DFT results

optB86b-vdW gives cubic strontium fluoride a bulk modulus K of 72 GPa. Experimentally, it has a bulk modulus of 68.08 GPa (fluorite, 300 K, isothermal, ultrasonic pulse).
PBEsol, Reuss's bound at 300 K, on the crystal relaxed again in that gives bcc niobium metal a bulk modulus K of 177 GPa. Experiment gives it a bulk modulus of 170.3 GPa (bcc, polycrystal, 298 K).
PET-MAD, Reuss's bound at 300 K, on a structure that the potential relaxed and DFT didn't predicts that calcium metagermanate perovskite in No. 62 has a bulk modulus K of 184 GPa. Experiment gives CaGeO3 (Pnma) a bulk modulus of 194 GPa (GdFeO3-type perovskite, isothermal, from high-pressure compression).
HSE06, Reuss's bound, as under hydrostatic pressure gives tetragonal thallium indium diselenide in No. 140 a bulk modulus K of 24 GPa.
r2SCAN+rVV10 gives PbF2 in Fm-3m a bulk modulus K of 81 GPa. In experiments on it, the bulk modulus is 61.07 GPa (fluorite, single crystal, from stiffness constants).
HSEsol gives LaPO4 in P21/c a bulk modulus K of 121 GPa. Measurements on it find a bulk modulus of 125 GPa (single crystal, high-pressure single-crystal X-ray diffraction).
LAK predicts that cubic strontium nitrate in No. 205 has a bulk modulus K of 36 GPa. Experimentally, it has a bulk modulus of 33.66 GPa (293 K, from ultrasonic elastic constants).
r2SCAN0 gives bcc molybdenum a bulk modulus K of 300 GPa. Measurements on Mo (Im-3m) find a bulk modulus of 272.5 GPa (300 K).
r²SCAN predicts that γ-nickel(II) orthosilicate has a bulk modulus K of 227 GPa. When it is measured, the bulk modulus is 211 GPa (spinel, isothermal).
HSE06+D3 predicts that α-titanium aluminum carbide 312 has a bulk modulus K of 194 GPa. When it is measured, the bulk modulus is 165 GPa (sound velocities).
HSE06+D3 gives chalcopyrite zinc silicon phosphide a bulk modulus K of 101 GPa. Experiment gives it a bulk modulus of 97.5 GPa (powder).
BEEF-vdW gives rock-salt HfC in Fm-3m a bulk modulus K of 241 GPa. Experiment gives it a bulk modulus of 241 GPa (298 K).
GGA-PBEsol predicts that Be2C in Fm-3m has a bulk modulus K of 206 GPa.
HSE06+D3 predicts that tetragonal Cu3SbSe4 in No. 121 has a bulk modulus K of 71 GPa.
MS2 gives Mn5Si3-type pentatitanium trisilicide a bulk modulus K of 151 GPa. In experiments on Ti5Si3 (P63/mcm), the bulk modulus is 140 GPa (single crystal, Hill average of elastic constants measured by resonance).
HSE06 gives rhombohedral boron carbide a bulk modulus K of 240 GPa. As measured, it has a bulk modulus of 241 GPa (polycrystal, 295 K, ultrasonic pulse-echo overlap).
optB88-vdW predicts that NiO in Fm-3m has a bulk modulus K of 201 GPa. Measurements on NiO (Fm-3m) find a bulk modulus of 195 GPa (bunsenite, adiabatic, compression data refitted with Birch-Murnaghan equation).
PET-OMat, Reuss's bound at 300 K, on a structure that the potential relaxed and DFT didn't predicts that rock-salt titanium monocarbide in No. 225 has a bulk modulus K of 234 GPa. In the lab, it shows a bulk modulus of 254 GPa.
vdW-DF-cx gives orthorhombic rubidium tetrachlorocuprate in No. 64 a bulk modulus K of 16 GPa.
r²SCAN gives monoclinic CDP in No. 11 a bulk modulus K of 24 GPa.
LDA gives cubic potassium fluoride in No. 225 a bulk modulus K of 44 GPa. In experiments on it, the bulk modulus is 34.2 GPa (4.2 K).
HSE06+D3 predicts that rock-salt calcia has a bulk modulus K of 125 GPa. Experimentally, it has a bulk modulus of 110 GPa (NaCl type).
AM05, Reuss's bound, as under hydrostatic pressure predicts that hexagonal lanthanum(III) oxide has a bulk modulus K of 113 GPa. In the lab, it shows a bulk modulus of 102 GPa (powder, high-pressure X-ray diffraction).
r2SCAN0, Reuss's bound, as under hydrostatic pressure predicts that KAl3(SO4)2(OH)6 in R-3m has a bulk modulus K of 57 GPa.
rVV10 predicts that alpha-molybdenum disilicide in No. 139 has a bulk modulus K of 196 GPa. In the lab, MoSi2 (I4/mmm) shows a bulk modulus of 191.8 GPa (tetragonal, sample density 5.991 g/cm3, about 96% dense).
PET-OMat, Reuss's bound at 300 K, on a structure that the potential relaxed and DFT didn't gives inverse spinel cobalt ferrite in No. 74 a bulk modulus K of 155 GPa. In the lab, CoFe2O4 (Fd-3m) shows a bulk modulus of 185.7 GPa.
r²SCAN predicts that bixbyite indium sesquioxide in No. 206 has a bulk modulus K of 168 GPa. When it is measured, the bulk modulus is 184 GPa (powder, synchrotron XRD in diamond anvil cell at room temperature).
r2SCANh predicts that Mn7SiO12 in I41/acd has a bulk modulus K of 195 GPa.
rev-vdW-DF2 gives C14 Laves phase TiCr2 a bulk modulus K of 206 GPa. Measurements on it find a bulk modulus of 159 GPa (C14).
optB88-vdW predicts that chalcopyrite CuGaTe2 in I-42d has a bulk modulus K of 48 GPa. Experiment gives it a bulk modulus of 44 GPa (chalcopyrite).
LDA gives AlB2-type ZrB2 in P6/mmm a bulk modulus K of 262 GPa. Experiment gives ZrB2 (P6/mmm) a bulk modulus of 240.1 GPa (single crystal, 300 K, rectangular parallelepiped resonance).
SCAN predicts that beta-brass (CuZn) in Pm-3m has a bulk modulus K of 137 GPa. Experiment gives it a bulk modulus of 116.2 GPa (298 K, adiabatic).